First-principles data

At the optB88-vdW level, VTiHfTe₆ [P3m1] shows a theoretical energy band gap of 0.00 eV.
According to r²SCAN, rhombohedral antimony ([11-20] axis strained by +1.5%, remaining dimensions unchanged) (remark: doubtful) has a density of states within about 0.2 eV of the Fermi energy of 0.054 states/eV per atom.
According to vdW-DF-C09, TaSr₂O₂S₂ [Imm2] has a density of states within about 0.2 eV of the Fermi energy of 0.375 states/eV per atom.
According to rigid-ion Morse (force field), SnGeSi₂O₈ [P3] ((0001) plane strained biaxially by +0.8%) has a ΔE vs. the undeformed cell of 0.884 meV per atom and an average in-plane normal stress (+ tensile, − compressive) of 0.847 GPa.
According to LAK, K3MoI6 [Fm-3m] (on the lattice of K3MoBr6) has a direction-averaged hole mass mh (harmonic mean) of 1.654 m_0 and a max. atomic spin moment ms of 2.440 μB.
At the PET-MAD-S 1.6 (machine-learned potential) level, SnSi₅Ge₆ [C2] ((010) plane strained biaxially by -1%) (remark: without LO-TO splitting) shows a highest Γ-point phonon frequency of 406 cm-1.
At the PBEsol level, SnAuCdLi [F-43m] (remark: without LO-TO splitting) shows a highest Γ-point phonon frequency of 257 cm-1.
According to PBE, D03 Fe3Ga [Fm-3m] has a magnetization M of 1.53 μB/atom.
According to rSCAN, rock-salt InN [Fm-3m] (-1.6% uniaxial strain along [001]) has a mean atomic volume of 12.5 Å3/atom. Measurements on unstrained InN (P63mc) find a volume of 15.39 Å³/atom (diffraction).
At the PBEsol level, ZnPtTaZr [P4mm] shows a ΔEf of -0.34 eV per atom.
At the MACE-MPA-0 (machine-learned potential) level, CoFeSi₄ [Imma] shows a ΔEf of -0.39 eV per atom.
At the r²SCAN level, NiCoSi₄ [R-3m] (uniaxial strain ε = -1.5% along [0001]) shows a theoretical energy band gap of 0.00 eV.